Simulation summary

Experimentally, Cu (Fm-3m) has a shear modulus of 48 GPa (fcc), a Young's modulus of 129.8 GPa (fcc), a C11 of 170 GPa (fcc, single crystal, 298 K) and a C12 of 121.4 GPa (fcc). DFT-PBEsol gives Cu a density of states within about 0.2 eV of the Fermi level of 0.296 states/eV per atom, a mean Fermi velocity of 10.98 10⁵ m/s, a shear modulus (Hill average) of 58.56 GPa, a Young's modulus (Hill average) of 157.1 GPa, an elastic constant C11 of 204.5 GPa and an elastic constant C12 of 144.8 GPa.
LAK gives Nb1 O6 Sr2 Ti1 (P4/mmm) a density of states within about 0.2 eV of the Fermi level of 0.209 states/eV per atom.
DFT-r2SCAN predicts that Pd6 Sc1 Ta1 (P4/mmm) (remark: doubtful) has a density of states within about 0.2 eV of the Fermi level of 0.221 states/eV per atom.
DFT-PBE gives Br3 Cl3 Os1 Rb2 (Fmm2) (with the lattice vectors of K2OsCl3Br3) a density of states within about 0.2 eV of the Fermi level of 0.533 states/eV per atom, a spin polarisation near the Fermi level of -99.75 % and a largest spin moment on one atom of 1.457 μB.
AM05 gives Al1 Cu1 (Pm-3m) (with the lattice vectors of CuIn) a density of states within about 0.2 eV of the Fermi level of 0.454 states/eV per atom and a mean Fermi velocity of 9.218 10⁵ m/s.
BLYP predicts that Fe1 Ni3 (Fm-3m) (remark: doubtful) has a density of states within about 0.2 eV of the Fermi level of 0.962 states/eV per atom and a spin polarisation near the Fermi level of -59.80 %.
DFT-PBEsol predicts that Cu3Co2Ni (P-3m1) has a density of states within about 0.2 eV of the Fermi level of 1.001 states/eV per atom, a spin polarisation near the Fermi level of -68.35 % and a largest spin moment on one atom of 1.586 μB.
DFT-PBE gives Bi (I41/amd) a density of states within about 0.2 eV of the Fermi level of 0.564 states/eV per atom and a mean Fermi velocity of 14.00 10⁵ m/s.
optB88-vdW gives Te2 Zr1 (P-3m1) (+2% (0001) biaxial strain) a density of states within about 0.2 eV of the Fermi level of 0.266 states/eV per atom, a mean Fermi velocity of 3.766 10⁵ m/s, an energy relative to the unstrained cell of 6.161 meV/atom and a mean in-plane stress, positive in tension of 1.580 GPa.
DFT (LDA) gives Cd1 Ge1 In2 O6 (P-6m2) (at a pressure of 2.5 GPa) a density of states within about 0.2 eV of the Fermi level of 0.089 states/eV per atom.
Experiment gives NiAl (Pm-3m) a shear modulus of 76 GPa, a Young's modulus of 193 GPa (polycrystal, 295 K) and a Poisson's ratio of 0.31 (CsCl type (B2)). AM05 gives CsCl-type NiAl a density of states within about 0.2 eV of the Fermi level of 0.417 states/eV per atom, a mean Fermi velocity of 7.288 10⁵ m/s, a shear modulus (Hill average) of 79.44 GPa, a Young's modulus (Hill average) of 206.8 GPa, an energy relative to the CuPt type structure of -262.9 meV/atom and a Poisson's ratio (Hill average) of 0.302.
DFT-r2SCAN gives δ-WN (at a pressure of 16 GPa) a density of states within about 0.2 eV of the Fermi level of 0.464 states/eV per atom and a mean Fermi velocity of 7.715 10⁵ m/s.
PW91 gives Hf3 Si4 Zr1 (Pmm2) (with the lattice vectors of ZrTi3Si4) a density of states within about 0.2 eV of the Fermi level of 0.423 states/eV per atom.
DFT (LDA) gives Hf1 N2 Zr1 (P4/mmm) (-1.5% uniaxial deformation along [110]) a density of states within about 0.2 eV of the Fermi level of 0.315 states/eV per atom and a mean Fermi velocity of 9.905 10⁵ m/s.
revTPSS predicts that Ta3As5 (Pmmm) has a density of states within about 0.2 eV of the Fermi level of 0.541 states/eV per atom.
DFT (LDA) predicts that auricupride (AuCu3) has a density of states within about 0.2 eV of the Fermi level of 0.254 states/eV per atom.